DFT results

| Formula | Space group | System | Theory | Remark | Result | experiment |
|---|---|---|---|---|---|---|
| CdZn3O4 | Amm2 | - | MACE-MPA-0 (machine-learned potential) | - | lowest ω_opt(Γ) (< 0 if imaginary) 42.82 cm^-1 | - |
| SnSi5C3Ge3 | P3m1 | +0.5% uniaxial strain along [0001] | PBE | - | calculated band gap Eg 0.00 eV | - |
| KLiBi2O6 | R32 | at 9 GPa | PBEsol | - | lattice constant a 5.611 Å; cell length c 13.86 Å; density 7.382 g/cc; avg. NN distance rNN 2.087 Å; d_min(K–first shell) 2.397 Å; maximum distance from K to its first-shell neighbors 2.397 Å | - |
| Zr2SbSi3 | C2/m | - | PBE | - | mean bond length between the Sb site and its 8 nearest neighbours 2.926 Å | - |
| TaVS5 | Pm | - | PBE | doubtful: it includes the strain energy of another functional's geometry | E_f -0.50 eV atom⁻¹ | - |
| HfZrSnS6 | P3m1 | - | LDA | - | V/N 21.1 Å^3/atom | - |
| RbScO2 | R-3m | - | PET-OMat-S (machine-learned potential) | - | V/N 15.1 Å^3/atom | RbScO2 (P63/mmc): volume = 14.63 Å³/atom (diffraction) |
| hexagonal Ta2N | P-31m | +1.2% uniaxial strain along [0001] | PET-OMat-S (machine-learned potential) | - | energy relative to the unstrained structure 1.609 meV atom⁻¹; longitudinal stress in uniaxial tension (+) or compression (−) 3.277 GPa | - |
| MgGeN2 | P3m1 | +0.5% biaxial strain in the (0001) plane | GW (G₀W₀@PBE) | - | calculated band gap Eg 1.22 eV | MgGeN2 (Pna21): band gap = 4.28 eV (film, optical transmittance) |
| Na2CsS3 | Amm2 | - | PET-MAD-S 1.6 (machine-learned potential) | without LO-TO splitting | maximum zone-center phonon frequency (no LO-TO splitting) 487 cm^-1 | - |
| Si4CGe3 | Amm2 | +1.5% uniaxial strain along [100] | PBE | - | electronic DOS in a window of about ±0.2 eV centered on the Fermi energy 0.123 states/eV per atom | - |
| AlB3N2P2 | Cm | - | rev-vdW-DF2 | - | CBM effective mass 0.46 m0 | - |